MACE-MPA-0 (machine-learned potential) gives CaPbRu2O6 (space group Imm2) (remark: without LO-TO splitting) a top optical phonon of 532 cm⁻¹.
LDA gives ordered Hf<sub>0.5</sub>Zr<sub>0.5</sub>S<sub>2</sub> (space group P-4m2) (remark: without LO-TO splitting) a top optical phonon of 380 cm⁻¹.
MACE-MPA-0 (machine-learned potential) gives ZrCoBi (space group F-43m) (-1% uniaxial strain along [001]) (remark: without LO-TO splitting) a top optical phonon of 226 cm⁻¹.
PBEsol predicts that MgSiN2 (space group R-3m) (remark: without LO-TO splitting) has a top optical phonon of 763 cm⁻¹. When MgSiN2 (wurtzite-derived orthorhombic, Pna21) is measured, the highest zone-centre phonon is 1026 cm⁻¹ (powder, Raman).
EAM (force field) predicts that Co<sub>2</sub>Fe<sub>3</sub> (space group I4/mmm) (remark: without LO-TO splitting) has a top optical phonon of 283 cm⁻¹.
PBEsol predicts that SrHgN (space group P4<sub>2</sub>/mmc) (remark: without LO-TO splitting) has a top optical phonon of 546 cm⁻¹.
GFN1-xTB (tight binding) predicts that wurtzite InP (space group P63mc) (-1% biaxial strain in the (0001) plane) (remark: without LO-TO splitting) has a top optical phonon of 344 cm⁻¹. When InP (F-43m) is measured, the highest zone-centre phonon is 304 cm⁻¹ (at room temperature, by Raman scattering, on a single crystal).
PBE predicts that wurtzite ZnO (+2.4% uniaxial strain along [0001], other dimensions held) (remark: without LO-TO splitting) has a top optical phonon of 494 cm⁻¹. When unstrained ZnO (P63mc) is measured, the highest zone-centre phonon is 551.7 cm⁻¹ (single crystal, 10 K, inelastic neutron scattering).
MACE-MPA-0 (machine-learned potential) gives ordered GaTe<sub>0.5</sub>S<sub>0.5</sub> (space group R-3m) (remark: without LO-TO splitting) a top optical phonon of 153 cm⁻¹.
PET-OMat-S (machine-learned potential) predicts that ordered Si<sub>0.5</sub>Ge<sub>0.5</sub> (space group P-3m1) (remark: without LO-TO splitting) has a top optical phonon of 466 cm⁻¹. When Si0.5Ge0.5 (diamond-type random alloy, Fd-3m) is measured, the highest zone-centre phonon is 490 cm⁻¹ (film, 300 K, Raman scattering).
r2SCAN predicts that VN (space group P6<sub>3</sub>/mmc) (+1% biaxial strain in the (0001) plane) (remark: without LO-TO splitting) has a top optical phonon of 708 cm⁻¹.
PBE predicts that ordered Sc<sub>0.5</sub>In<sub>0.5</sub>N (space group P4/mmm) (+2.4% uniaxial strain along [110]) (remark: without LO-TO splitting) has a top optical phonon of 505 cm⁻¹.